First-principles data

| Compound | Space group | System | Functional | Result | measured |
|---|---|---|---|---|---|
| PbPtGd | P-62m | - | r²SCAN | site magnetic moment (max.) 7.09 μ_B; J_s 0.00 T; spin polarization ratio at the Fermi energy (absolute value) 0.0 %; FM stabilisation energy against the most favourable competing order -1 meV per magnetic atom | - |
| NbRuAg2O6 | R-3 | - | r²SCAN | calculated minimum direct energy gap 0.73 eV | - |
| ZrK2SiO5 | P4/nmm | - | r²SCAN | calculated density 3.40 g/cc; ΔE vs. competing phases 108 meV atom⁻¹; cohesive energy 5.81 eV/atom | - |
| MgO2H2 | Fdd2 | - | r2SCAN+D3 | volume 7 Å³/atom | MgO2H2 (P-3m1): volume 8.15 Å³/atom (diffraction) |
| Cr3Ga2O8 | P-1 | - | r2SCAN+U | volume 10 Å³/atom | - |
| BiNaS2 | C2/c | spin-paired calculation | GGA-PBE | calculated density 5.00 g/cc; cohesive energy 3.17 eV/atom | - |
| Y2CaI6 | C2/m | - | r²SCAN | volume 40 Å³/atom | - |
| AsN3S20Cl4 | P1 | - | r²SCAN | net magnetic moment μ 0.0 Bohr magnetons per atom | - |